orthorhombic CoAg2Cu in Pmm2, at 6 GPa by PBEsol → mean atomic volume 13.4 Å3/atom
rock salt strontia in Fm-3m by PET-OMat-S (machine-learned potential) → mean atomic volume 17.6 Å3/atom [observed: volume 17.19 Å³/atom (298 K, diffraction)]
rhombohedral ordered FeSn0.25Si0.75 in R3 by MACE-MPA-0 (machine-learned potential) → mean atomic volume 12.4 Å3/atom
orthorhombic MnHgVO4 in Cmcm by PBE+U → mean atomic volume 13.7 Å3/atom
Ga3AlAs4 in P3m1 by PBEsol → mean atomic volume 23.0 Å3/atom
orthorhombic PTO in Imma by MACE-MPA-0 (machine-learned potential) → mean atomic volume 12.6 Å3/atom [observed: PbTiO3 (P4mm): volume 12.68 Å³/atom (298 K, diffraction)]
tetragonal ordered CaCd0.5Zn0.5S2 in P4/mmm by LDA → mean atomic volume 19.9 Å3/atom
orthorhombic Pb2AsTaO6 in Amm2, uniaxial strain ∥ [001]: +2% by PBEsol → mean atomic volume 14.8 Å3/atom
pyrite iridium dioxide by LDA → mean atomic volume 9.4 Å3/atom [observed: IrO2 (P42/mnm): volume 10.68 Å³/atom (diffraction)]
tetragonal CePdGa6 in P4/mmm by SevenNet-0 (machine-learned potential) → mean atomic volume 19.2 Å3/atom
tetragonal Ru2CoPdSi8 in P4mm by MACE-MPA-0 (machine-learned potential) → mean atomic volume 14.7 Å3/atom
tetragonal Sr2PbNbO6 in I4/m by MACE-MPA-0 (machine-learned potential) → mean atomic volume 15.3 Å3/atom
InCu7O4 in C2/m by r2SCAN → mean atomic volume 14.1 Å3/atom
orthorhombic SrNiOS in Pmmm by revPBE → mean atomic volume 18.9 Å3/atom
tetragonal cadmium(II) fluoride in P42/mnm by PET-MAD-S 1.6+D3(BJ) (machine-learned potential) → mean atomic volume 15.1 Å3/atom [observed: CdF2 (Fm-3m): volume 13.03 Å³/atom (diffraction)]
trigonal Sb2AlNP2 in P3m1 by PBEsol → mean atomic volume 20.9 Å3/atom
rhombohedral manganese(II) selenide in R-3m, (11-20) biaxial strain, ε = -2% by SevenNet-0 (machine-learned potential) → mean atomic volume 19.5 Å3/atom [observed: unstrained MnSe (P63mc): volume 24.70 Å³/atom (diffraction)]
monoclinic ordered Cd0.5Zn0.5SnSb2 in C2 by MACE-MPA-0 (machine-learned potential) → mean atomic volume 34.1 Å3/atom
trigonal TaNb2TiCo8 in P3m1 by PET-OMat-S (machine-learned potential) → mean atomic volume 12.5 Å3/atom
NbWS4 in P-6m2, +4.5% biaxial strain in the (0001) plane by PBE+D3(BJ) → mean atomic volume 19.5 Å3/atom
BN in P-6m2 by GFN1-xTB (tight binding) → mean atomic volume 9.3 Å3/atom [observed: BN (F-43m): volume 5.91 Å³/atom (diffraction)]
hexagonal ordered Si0.5Sn0.5 in P63mc, at 2 GPa by LAK → mean atomic volume 27.5 Å3/atom
α-beryllium chloride by PET-OMAD-S+D3(BJ) (machine-learned potential) → mean atomic volume 20.7 Å3/atom [observed: volume 22.58 Å³/atom (diffraction)]
rhombohedral ScGaBiAlO6 in R3 by SevenNet-l3i5 (machine-learned potential) → mean atomic volume 11.2 Å3/atom